First-principles data

Al1 In5 P6 in P$\bar{4}$m2, at 6 GPa by DFT (PBEsol) (remark: doubtful) → static dielectric constant κ 12
Bi1 Fe2 O6 Sn1 in R3 by PBE+U → ΔE$_f$ -1.7 eV/atom
O4 S1 Zn1 in F$\bar{4}$3m by DFT (PBEsol) → polycrystalline shear modulus in the Voigt-Reuss-Hill approximation 9.00 GPa, aggregate Young's modulus Y (VRH) 26.00 GPa, C$_{11}$ 83.19 GPa, C$_{12}$ 74.56 GPa, C$_{44}$ 14.66 GPa
C1 N1 Nb2 in Imm2, -1.5% biaxial strain in the (010) plane by r2SCAN meta-GGA → D(E) averaged from about 0.2 eV below to about 0.2 eV above E$_F$ 0.501 states/eV per atom, mean magnitude of the group velocity on the Fermi surface 3.549 10⁵ m/s, strain energy 11.65 meV atom⁻¹, direction-averaged in-plane stress σ$_{ip}$ (positive for tension) -11.00 GPa
Mg3 O8 Zn5 in P3m1, +4.5% shear strain between [11-20] and [0001] by HSE06@PBE → calculated minimum direct band gap 3.126 eV
Al8 Mo1 Ti3 in Amm2 by r2SCAN meta-GGA → calculated electronic band gap 0.0 eV
Ga1 Mg3 N1 in Pm$\bar{3}$m by PET-MAD-S 1.6 (machine-learned potential) → ΔE$_f$ -0.5 eV/atom
IrPt3Si4 in Pm, +2.4% biaxial strain in the (010) plane, other dimensions held by r2SCAN meta-GGA → mean nearest-neighbour distance 2.428 angstrom, minimum first-shell coordination distance d$_{min}$ of Ir 2.420 angstrom, distance from iridium to the furthest atom in its first coordination sphere 3.018 angstrom
F1 Li1, -1% uniaxial strain along [001] by PBEsol+D3 → average volume per atom 8 Å^3/atom; vs measured: unstrained F1 Li1 (Fm-3m): volume = 8.17 Å³/atom (diffraction)
Al1 Ge1 O8 Si1 Ta1 in I$\bar{4}$m2, +0.5% biaxial strain in the (001) plane by r2SCAN meta-GGA (remark: doubtful) → hole conductivity effective mass (directional harmonic mean) 1.441 m_e
Fe1 Ge4 O12 Y2 in P$\bar{1}$ by PBE+U → magnetic moment 0.2 μ_B/atom
Al1 B2 P2 Sb1 in P3m1 by DFT (PBEsol) → hole conductivity effective mass (directional harmonic mean) 0.279 m_e
Cd1 Ge1 P2 in I$\bar{4}$2d, on the lattice of ZnGeP2 by HSE06@PBE → calculated electronic band gap 2.1 eV; vs measured: unstrained Cd1 Ge1 P2 (I-42d): band gap = 1.8 eV (0 K)
Si7 Sn5 in P3m1 by MACE-MPA-0 (machine-learned potential) (remark: without LO-TO splitting) → ω$_{max}$(Γ) 393 cm⁻¹
K1 Li1 Nb1 O6 Ta1 in R3 by DFT (PBEsol) → lattice constant a 5.528 angstrom, lattice parameter c 13.90 angstrom, crystal density 5.631 g/cm3, mean nearest-neighbour distance 2.004 angstrom
Sn4Ge9Si3 in Cm, -2% biaxial strain in the (100) plane by GFN1-xTB (tight binding) → strain energy 8.394 meV atom⁻¹, direction-averaged in-plane stress σ$_{ip}$ (positive for tension) -2.694 GPa
Al2 As1 N1 in P3m1 by MACE-MPA-0 (machine-learned potential) → ΔE$_f$ -0.7 eV/atom
PbSnNb2O6 in P4/mmm, +1.6% biaxial strain in the (100) plane by DFT (PBEsol) → lattice parameter c 8.179 angstrom, crystal density 7.548 g/cm3, mean nearest-neighbour distance 2.188 angstrom, minimum first-shell coordination distance d$_{min}$ of Sn 2.854 angstrom, distance from tin to the furthest atom in its first coordination sphere 2.892 angstrom, perpendicular strain ε$_⊥$ along the (100) normal -0.990 %
B2 FeCo in Pm-3m by MACE-MPA-0 (machine-learned potential) → incompressibility 212 GPa; vs measured: bulk modulus = 188 GPa (300 K)
Se2 W1, two-dimensional (2D) nanosheet by r2SCAN meta-GGA → workfunction 5.1 eV
L12 LaSn$_3$, +0.75% uniaxial strain along [001] by DFT-LDA (remark: doubtful) → D(E) averaged from about 0.2 eV below to about 0.2 eV above E$_F$ 0.605 states/eV per atom
ScIn2GaO6 in R3 by GW (G₀W₀@PBE) → calculated minimum direct band gap 4.032 eV
AlB2-type HfB2 in P6/mmm by DFT (PBEsol) → D(E) averaged from about 0.2 eV below to about 0.2 eV above E$_F$ 0.092 states/eV per atom
K2 Li1 O6 Os2 in R$\bar{3}$ by SevenNet-l3i5 (machine-learned potential) (remark: without LO-TO splitting) → ω$_{max}$(Γ) 536 cm⁻¹
N5 Ta4 Zr1 in P$\bar{6}$m2 by PET-OMat-S (machine-learned potential) → ΔE$_f$ -1.3 eV/atom
Ag2 Cs3 K1 Sb2 in Pm, +1.5% biaxial strain in the (001) plane by HSE06@PBE → calculated electronic band gap 1.6 eV
Ga1 In3 Se4, two-dimensional (2D) nanosheet by HSE06@PBE (remark: doubtful) → electron affinity 3.9 eV
PbTiO3 in Amm2 by DFT (PBE) → crystal density 7.719 g/cm3, mean nearest-neighbour distance 1.986 angstrom, lattice constant a 3.913 angstrom, cell length b 5.694 angstrom, lattice parameter c 5.852 angstrom, average distance from the O site to the atoms in its nearest-neighbour shell 1.911 angstrom; vs measured: PbTiO3 (macedonite, tetragonal perovskite, P4mm): density = 7.82 g/cm³
V2Nb3CN4 in Immm by DFT (PBEsol) → ΔE$_f$ -1.1 eV/atom
Hf1 O8 Si1 Zr2 in Pmmm, at 7.5 GPa by r2SCAN meta-GGA → average volume per atom 11 Å^3/atom
Al1 N3 Sc1 Y1 in Imm2, +2.4% biaxial strain in the (001) plane by r2SCAN meta-GGA → distance from scandium to the furthest atom in its first coordination sphere 2.393 angstrom, perpendicular strain ε$_⊥$ along the (001) normal -0.993 %
Li2 Nb1 O6 Ta1 in P4/m, at 20 GPa by MS2 → calculated minimum direct band gap 2.476 eV